Computed values

Task: estimate the PBE result for Ga6AlInP8 (Pm).
Answer: electron effective mass m* 0.12 m_e

Task: estimate the PBEsol result for YMnCo intermetallic (Imma) (-2% biaxial strain in the (001) plane).
Answer: magnetic moment per atom 0.8 μ_B/atom

Task: estimate the PBE result for pyrochlore Y2Ge2O7 (Fd-3m) (+2.4% uniaxial strain along [111], other dimensions held).
Answer: direction-averaged hole mass m_h (harmonic mean) 1.706 m_e, strain energy 5.834 meV/atom and uniaxial tensile stress (negative in compression) 7.037 GPa

Q: What does PBEsol give for MoAg (Pmma) (on the lattice of MoIr)?
A: The density of states within about 0.2 eV of the Fermi energy is 0.695 states/eV per atom, the mean carrier speed at the Fermi energy is 4.563 10⁵ m/s, the direction-averaged Drude plasma frequency is 5.754 eV and the (ρλ)_avg over directions is 8.352 10⁻¹⁶ Ω m².

Q: What does PBE give for WC-type ZrTe?
A: The lowest zone-center optical phonon frequency (negative if imaginary) is 198.7 cm^-1.

Experiment gives SiC (F-43m) a smallest direct gap of 6.0 eV (cubic, 300 K).
Task: estimate the B3PW91 result for 3C-SiC (F-43m).
Answer: calculated direct band gap 6.192 eV

Q: What does r2SCAN give for Fe3MnP4O16 (Pm)?
A: The maximum site-projected spin moment is 4.170 Bohr magnetons.

Task: estimate the HSE06 result for the lithium bismuth selenide LiBiSe2 (P4mm) (remark: doubtful: the step to a band edge, which was taken from another method's bands, may not hold here).
Answer: calculated direct band gap 0.682 eV

Task: estimate the PET-MAD-S 1.6 (machine-learned potential) result for In3Al2PSb4 (R3m).
Answer: Hill shear modulus 23.32 GPa, Young's modulus (Voigt–Reuss–Hill average) 60.47 GPa, elastic constant C11 81.01 GPa, elastic constant C12 32.80 GPa, elastic constant C13 30.04 GPa and elastic constant C33 98.56 GPa

As measured, LiMn2O4 (Fd-3m) has a formation enthalpy of -1381 kJ/mol (298 K).
Q: What does r2SCAN give for LiMn2O4 (Imma) (remark: not the ground state; doubtful: it includes the strain energy of another functional's geometry)?
A: The formation energy per atom is -2.0 eV per atom.

Task: estimate the PW91 result for ordered Ba0.5Ca0.5HfO3 (I-42m) (at 3 GPa).
Answer: calculated bandgap energy 4.1 eV

Q: What does PBE+U give for the cobalt manganese ruthenium oxide Co3Mn2RuO8 (C2/m)?
A: The maximum site-projected spin moment is 3.930 Bohr magnetons.

Task: estimate the r2SCAN result for IrAl2 (P4/mmm) (+1% biaxial strain in the (001) plane).
Answer: density of states within about 0.2 eV of the Fermi energy 0.270 states/eV per atom and mean carrier speed at the Fermi energy 9.650 10⁵ m/s

Task: estimate the r²SCAN+rVV10 result for BN (P-6m2) (+3% biaxial strain in the (0001) plane, other dimensions held).
Answer: strain energy 51.31 meV/atom and average in-plane stress (tensile positive) 29.69 GPa

Task: estimate the GFN1-xTB (tight binding) result for the tungsten zirconium sulfide WZrS4 (P-6m2) (+3% biaxial strain in the (0001) plane) (remark: doubtful: it relaxed to a cell whose proportions differ from the given one's by over 8%).
Answer: density of states within about 0.2 eV of the Fermi energy 0.210 states/eV per atom, strain energy 19.64 meV/atom and average in-plane stress (tensile positive) 5.264 GPa

Q: What does PBE+D3(BJ) give for ordered SnS1.25Se0.75 (P3m1) (+2% biaxial strain in the (0001) plane)?
A: The mean atomic volume is 24 Å3/atom.

Task: estimate the HSE06@PBE result for GeSiO4 (C2).
Answer: calculated direct band gap 6.122 eV

Q: What does PBEsol give for SnMgGe2N4 (Cm)?
A: The mean atomic volume is 13 Å3/atom.

Task: estimate the PBE result for a freestanding sheet of ordered W0.5Mo0.5Te2.
Answer: ionization energy 4.8 eV

Task: estimate the LDA result for a freestanding sheet of niobium selenide NbSe2.
Answer: lowest zone-center optical phonon frequency (negative if imaginary) 130.3 cm^-1

Q: What does AM05 give for a freestanding sheet of hafnium tin sulfide HfSnS4?
A: The formation energy per atom is -0.9 eV per atom.

Task: estimate the LDA result for the silver copper oxide AgCuO (Cmme) (remark: doubtful: it relaxed to a cell whose proportions differ from the given one's by over 8%).
Answer: calculated bandgap energy 0.3 eV

As measured, Si3N4 (P31c) has a volume of 10.49 Å³/atom (diffraction).
Q: What does AM05 give for α-Si3N4 (P31c)?
A: The mean atomic volume is 11 Å3/atom.

Task: estimate the r2SCAN result for FePd2PtNi4 intermetallic (P4mm).
Answer: density of states within about 0.2 eV of the Fermi energy 0.960 states/eV per atom, spin polarisation near the Fermi level -67.99 % and maximum site-projected spin moment 3.251 Bohr magnetons